Calculated properties

Q: What does DFT (LDA) give for LaSF (P4/nmm)?
A: The calculated lowest direct bandgap is 1.153 eV.
In experiments on it, the band gap is 2.8 eV (optical absorption edge).

Q: What does DFT-HSE06 give for AlCdCsP2 (C2/m)?
A: The calculated lowest direct bandgap is 1.776 eV.

Q: What does DFT-PBEsol give for InKS2 (C2)?
A: The calculated lowest direct bandgap is 2.304 eV.

Task: estimate the GW (G0W0 from r2SCAN) result for Bi2WO6 (C2/m).
Answer: calculated lowest direct bandgap 3.386 eV